[r2SCAN+rVV10] Sb(TeO3)Br (P3m1): mean atomic volume = 19.3 Å3/atom
[r2SCAN meta-GGA] KF3 (R-3m): mean atomic volume = 14.5 Å3/atom
[GGA-PBEsol] Hg2B5O9Cl·H2O (P1): mean atomic volume = 10.7 Å3/atom
[r2SCAN meta-GGA] Bi3AgO4Cl2 (Amm2): mean atomic volume = 18.4 Å3/atom
[r2SCAN meta-GGA] RhMn3N antiperovskite: mean atomic volume = 12.1 Å3/atom; vs experiment: volume = 12.21 Å³/atom (diffraction)
[r2SCAN+rVV10] ordered Ba0.5Sr0.5PtP (P-3m1): mean atomic volume = 22.8 Å3/atom
[r2SCAN meta-GGA] PbPt4Sb7 (R3): mean atomic volume = 23.3 Å3/atom
[r2SCAN+rVV10] SnZrRb2Te4 (Ama2): mean atomic volume = 36.9 Å3/atom
[rev-vdW-DF2] Sb2Te2S (R-3m): mean atomic volume = 29.8 Å3/atom
[r2SCAN meta-GGA] antiperovskite Ni3FeN: mean atomic volume = 10.4 Å3/atom
[r2SCAN meta-GGA] SnPdRhSc (F-43m): mean atomic volume = 16.9 Å3/atom
[r2SCAN meta-GGA] ReBiCs2O6 (Cm): mean atomic volume = 23.6 Å3/atom
[r2SCAN meta-GGA] Al2IrLi3 (P-3m1): mean atomic volume = 14.4 Å3/atom
[r2SCAN meta-GGA] HgCuSI (Pna2_1): mean atomic volume = 26.5 Å3/atom; vs experiment: volume = 26.18 Å³/atom (diffraction)
[r2SCAN+D4] Hg2SCN (C2/m): mean atomic volume = 22.1 Å3/atom
[GGA-PBEsol] Co4Y4La (P-3m1): mean atomic volume = 23.2 Å3/atom